First-principles data

When zinc metagermanate (Amm2, No. 38) (uniaxial [010] strain of +0.8%) is calculated with DFT-r2SCAN, the elastic strain energy is 0.591 meV/atom and the axial stress under uniaxial loading (tensile positive) is 1.676 GPa.
We ran mBEEF on Ba3GeS3O2 (Cmm2, No. 35) and found that its V/N is 26.8 Å3/atom.
When MgZnHgO3 (P2/m) (+1% uniaxial strain along [001]) is calculated with DFT-r2SCAN, the static dielectric constant ε0 is 13.7.
We ran DFT (LDA) on NaLa2RuO6 (C2/m, No. 12) (remark: not the ground state) and found that its largest local magnetic moment (spin contribution) is 1.882 μB. Experimentally, NaLa2RuO6 (monoclinic double perovskite, P21/c) has an ordered moment of 1.87 μB (for Ru, 4 K, neutron powder diffraction).
When CaSc2Cu3 (P4/mmm, No. 123) is calculated with HSE12s, the K0 is 61 GPa.
We ran DFT-HSE06 on silver tetrathioarsenate (Pmn21, No. 31) and found that its V/N is 23.0 Å3/atom. In the lab, it shows a volume of 22.33 Å³/atom (diffraction).
We ran DFT-PBEsol on V2In (I4/mmm, No. 139) and found that its N(E) within ~0.2 eV of EF is 0.705 states/eV per atom, its ⟨vF⟩ is 3.465 10⁵ m/s, its Hill-averaged shear modulus GH is 90.95 GPa, its isotropic Young's modulus in the Voigt–Reuss–Hill (VRH) scheme is 226.2 GPa, its elastic tensor component C11 is 248.4 GPa and its elastic tensor component C12 is 118.5 GPa.
We ran DFT-r2SCAN on Ba3Sc2ZrO9 (P-3m1) (+1.5% biaxial strain in the (11-20) plane) and found that its N(E) within ~0.4 eV of EF is 0.804 states/eV per atom, its elastic strain energy is 4.985 meV/atom and its mean in-plane stress (negative in compression) is 3.524 GPa.
We ran SevenNet-l3i5 (machine-learned potential) on BaAuSnGe2 (I4mm, No. 107) and found that its V/N is 25.5 Å3/atom.
When La3NOS2 (C2/m, No. 12) (+0.75% [100]/[010] shear strain) is calculated with DFT-HSE06, the calculated smallest valence-to-conduction band gap at the same k-point is 2.928 eV.
We ran r2SCAN+D3(BJ) on In4Al2N3Sb3 (P3m1, No. 156) and found that its calculated energy band gap is 0.00 eV.
We ran DFT-PBEsol on ordered InP0.4As0.4Sb0.2 (R3m, No. 160) and found that its E_form is -0.14 eV atom⁻¹.
When Cu2ZrP2 (P-3m1, No. 164) is calculated with HSE12s+SOC, the N(E) within ~0.2 eV of EF is 0.085 states/eV per atom.
When CsCl-type CoSi (Pm-3m) is calculated with r2SCAN+SOC, the N(E) within ~0.2 eV of EF is 0.516 states/eV per atom, the largest local magnetic moment (spin contribution) is 0.939 μB, the magnitude of the largest atomic orbital magnetic moment is 0.017 μB and the energy difference ΔE with respect to the P213 phase is 155.8 meV/atom.
We ran SevenNet-0+D3(BJ) (machine-learned potential) on TiSnPtS6 (R3) (remark: doubtful: it relaxed to a cell whose proportions differ from the given one's by over 8%; without LO-TO splitting) and found that its highest Γ-point phonon frequency is 330 cm^-1.
We ran DFT-PBEsol on ordered In0.75Al0.25As (I-42m, No. 121) and found that its Hill-averaged shear modulus GH is 29.50 GPa, its isotropic Young's modulus in the Voigt–Reuss–Hill (VRH) scheme is 75.98 GPa, its elastic tensor component C11 is 85.79 GPa, its elastic tensor component C12 is 46.70 GPa and its elastic tensor component C13 is 46.79 GPa.
When AuAlSe2 (R-3m, No. 166) is calculated with DFT-PBEsol, the effective mass of electrons is 0.15 m_0.
We ran GW (G₀W₀@HSE06) on Cd2Si2P3Sb (C2) and found that its calculated smallest valence-to-conduction band gap at the same k-point is 1.550 eV.
When low quartz (silicon(IV) oxide) ((0001) in-plane biaxial strain of +2%) is calculated with DFT-HSE06, the calculated energy band gap is 7.68 eV. In experiments on unstrained SiO2 (quartz, P3121), the band gap is 9.0 eV (approximate).
We ran MS0 on Cs2AlF5 (P4/mmm) and found that its V/N is 21.1 Å3/atom. When Cs2AlF5 (Pmn21) is measured, the volume is 19.29 Å³/atom (295 K, diffraction).
When HfTeSe (C2/m, No. 12) ((100)-plane biaxial strain: +1.5%, cell clamped out of plane) is calculated with r2SCAN+D3(BJ) (remark: without LO-TO splitting), the highest Γ-point phonon frequency is 200 cm^-1.
When ferroelectric orthorhombic hafnium dioxide ((100)-plane biaxial strain: +2%, cell clamped out of plane) is calculated with DFT-r2SCAN, the elastic strain energy is 15.04 meV/atom and the mean in-plane stress (negative in compression) is 10.50 GPa.
We ran PET-OMat-S (machine-learned potential) on Ga5AlP4As2 (P3m1, No. 156) (uniaxial [11-20] strain of +2%) and found that its lowest q = 0 optical phonon frequency ν_opt (minus sign if imaginary) is 39.94 cm^-1.
When MgZn2O3 (P3m1) (+2% biaxial strain in the (0001) plane) is calculated with DFT (LDA), the calculated energy band gap is 1.28 eV. Measurements on MgZn2O3 (alloy, P63mc) find a band gap of 3.99 eV (film, optical transmission).
When ordered ZrS0.5Se0.5Te (P3m1, No. 156) ((0001) in-plane biaxial strain of -3%) is calculated with rMGGAC, the calculated energy band gap is 0.00 eV.
When TiNbW2N4 (Amm2, No. 38) is calculated with DFT-PBEsol, the room-temperature resistivity is 23.2 μΩ cm.
When Al3Ni2 (Immm, No. 71) ((100)-plane biaxial strain: +2%, cell clamped out of plane) is calculated with DFT-r2SCAN, the lowest q = 0 optical phonon frequency ν_opt (minus sign if imaginary) is 81.91 cm^-1.
We ran PET-OMAD-S (machine-learned potential) on ordered Ta0.5Nb0.5PtS3Se (Cm, No. 8) (remark: doubtful: it includes the strain energy of another functional's geometry) and found that its ΔE_mix vs. Pm NbPtS3Se and Pm TaPtS3Se is -0.994 meV/atom.
When bismuth orthoniobate (Cm, No. 8) is calculated with MACE-MPA-0 (machine-learned potential), the V/N is 16.4 Å3/atom. In experiments on BiNbO4 (P-1), the volume is 13.55 Å³/atom (diffraction).
When BiInSb2S6 (Cm, No. 8) is calculated with r2SCAN+D3(BJ), the lowest q = 0 optical phonon frequency ν_opt (minus sign if imaginary) is 49.56 cm^-1.
When Al3PSb2 (I-4m2) (-3% biaxial strain in the (001) plane) is calculated with B3PW91, the calculated smallest valence-to-conduction band gap at the same k-point is 1.842 eV.
When Ga2Al5P4Sb3 (R3m, No. 160) ((11-20) in-plane biaxial strain of +4.5%) is calculated with DFT-PBEsol, the calculated energy band gap is 0.00 eV.